Computed values

Crystal, Space group, Case, Theory, Remark, Magnetic moment [μ_B/atom], expt.
monoclinic intermetallic Ni₂Cu₃Al, "Pm, monoclinic", +2.4% biaxial strain in the (001) plane, PBE, -, 0.09, -
tetragonal TiVO₄ (titanium vanadium oxide), "I4̄m2, tetragonal", -3% biaxial strain in the (110) plane, LDA, -, 0.15, -
trigonal MoVS₃Se, "P3m1, trigonal", "+1.5% uniaxial strain along [1-100], other dimensions held", PBE+D3(BJ), -, 0.14, -
cubic intermetallic Dy₂IrNi, "Fm3̄m, cubic", +1.5% uniaxial strain along [001], PBEsol, -, 2.41, -
FeCoPtNi, Pmmm, -0.8% biaxial strain in the (010) plane, optB88-vdW, -, 1.40, "unstrained Fe0.25Co0.25Ni0.25Pt0.25 (alloy, Fm-3m): saturation moment per atom = 1.456 μB (50 K, isothermal magnetization curve)"
rutile VO2, P42/mnm, spins alternating (001) planes, WC, -, 0.00, -
T′-phase Nd₂CuO₄, -, -1% biaxial strain in the (001) plane, PBE, -, 0.81, -
rhombohedral NaTiNBr, "R3m, rhombohedral", +2% biaxial strain in the (11-20) plane, PBE, -, 0.24, -
trigonal VSSe, "P3̄m1, trigonal", -, r2SCAN+rVV10, -, 0.31, -
hexagonal MnNiP (manganese nickel phosphide), "P6̄2m, hexagonal", -, LDA, -, 0.81, -
monoclinic FeNi₄Ag₃O₈ (iron nickel silver oxide), "C2/m, monoclinic", -, PBE+U, -, 0.13, -
orthorhombic MgCoGaO₄ (magnesium cobalt gallium oxide), "Imma, orthorhombic", -, PBE+U, -, 0.00, -
orthorhombic GdGaB₄ (gadolinium gallium boride), "Cmmm, orthorhombic", -, PBE+U, -, 0.00, -
GeMnFe3O7, P63, -, PBE+U, -, 0.00, -
Zr3Co3Ge2Si, P-6, -, PBEsol, -, 0.06, -
monoclinic MnRhSb₆ (manganese rhodium antimonide), "C2/m, monoclinic", -, PBE, -, 0.25, -
tetragonal Nb₃V₂N₅ (niobium vanadium nitride), "I4/mmm, tetragonal", -, PBEsol, -, 0.15, -
cubic K₂ReBr₆, -, "+2.4% biaxial strain in the (001) plane, other dimensions held", r2SCAN, not the ground state, 0.33, -
tetragonal Mn₆SiSnC₂, "P4/mmm, tetragonal", "+2.4% biaxial strain in the (001) plane, other dimensions held", PBEsol, -, 0.60, -
tetragonal CrTiHfN₃ (chromium titanium hafnium nitride), "I4mm, tetragonal", +2.25% shear strain between [110] and [001], r2SCAN, -, 0.39, -
triclinic CrBr₂ (chromium bromide), "P1̄, triclinic", -, HSE06, -, 0.00, -
LaMn2Si2, I4/mmm, +1.5% biaxial strain in the (001) plane, PBEsol, -, 0.68, "LaMn2Si2 (I4/mmm): net moment = 0.688 μB/atom (give or take 0.08, the ferromagnetic component of a canted order, at 3 K, by neutron diffraction, on a powder)"
tetragonal intermetallic MnPtCo₂, "P4mm, tetragonal", -, optB88-vdW, -, 1.66, -
orthorhombic Pb₂SbVO₆, "Pmm2, orthorhombic", -1% uniaxial strain along [010], PBEsol, -, 0.12, -
tetragonal La₃YMn₂O₈ (lanthanum yttrium manganese oxide), "P4mm, tetragonal", -, PBE+U, -, 0.00, -
Co3Ag, Pmmm, "+3% biaxial strain in the (001) plane, other dimensions held", PBE, -, 1.28, -
Li2CoTiO4, P1, P1 order, HSE06, not the ground state, 0.38, -
Ni2SiO4, Fd-3m, spins alternating (001) planes, rSCAN, -, 0.00, -
cubic intermetallic CoTi, "Pm3̄m, cubic", -, PBE, doubtful, 0.44, -
monoclinic MnPS₃, "C2/m, monoclinic", +2.25% uniaxial strain along [010], rev-vdW-DF2, -, 0.00, -
orthorhombic KZnVF₇ (potassium zinc vanadium fluoride), "Cmcm, orthorhombic", -, r2SCAN, -, 0.10, -
VHfTaS6, P3m1, on the lattice of VHfTaSe6, PBE+D3(BJ), -, 0.12, -